Computed values

In experiments on C (Fd-3m), the refractive index is 2.417 (diamond, white light). In experiments on C (graphite, P63/mmc), the size of the birefringence is 0.5 (single crystal). Within revPBE+D3, cubic diamond (carbon) (remark: of the electrons alone, at long wavelengths) is found to have a refractive index of 2.42 and a birefringence of 0.000.
Within DFT (r2SCAN), A15-type V3Ge is found to have a magnetic moment of 0.12 μB per atom.
Experimentally, K3SmAs2S8 (C2/c) has a band gap of 2.2 eV (UV/vis/NIR spectroscopy). K3SmAs2S8 (space group C2/c) was studied in B3LYP (remark: 4f levels left out), where its calculated least direct gap equals 3.28 eV.
As measured, Y2C (R-3m) has a = 3.625, c = 17.964 Å (diffraction). diyttrium carbide electride (space group R-3m) was studied in vdW-DF2, where its lattice constant a equals 3.670 Å and its lattice constant c equals 18.421 Å.
When LiBO2 (P21/c) is measured, the optical gap is 7.56 eV (vacuum-UV transmission cutoff). Within BLYP, LiBO2 (space group P21/c) is found to have a calculated least direct gap of 5.23 eV.
Experimentally, Fe (Im-3m) has a volume of 11.64 Å³/atom (10 K, diffraction). ferrite (iron) was studied in revPBE, where its volume equals 11.6 Å³ per atom.
LaPdBi (space group F-43m) was studied in r2SCAN, corrected for spin-orbit coupling, where its formation energy equals -1.07 eV per atom.
Nb2AlC MAX phase was studied in RPBE (remark: without LO-TO splitting), where its highest zone-center phonon equals 623 cm⁻¹.
ulexite (NaCaB5O6(OH)6·5H2O) was studied in BEEF-vdW, where its calculated band gap equals 4.99 eV.
Measurements on BiSBr (Pnma) find a = 8.155, b = 4.064, c = 9.86 Å (powder X-ray diffraction, on the paper's own axes). demicheleite-(Br) (bismuth sulfide bromide) was studied in AM05 (remark: it relaxed far from the starting structure), where its lattice constant a equals 8.025 Å, its lattice constant b equals 4.001 Å and its lattice constant c equals 11.523 Å.
Rb3Nb2AsSe11 (space group Cc) was studied in HSEsol, where its calculated band gap equals 1.94 eV.
Measurements on LiCoO2 (R-3m) find a volume of 8.04 Å³/atom (298 K, diffraction). layered LCO (space group R-3m) was studied in vdW-DF3-opt2, where its volume equals 8.0 Å³ per atom.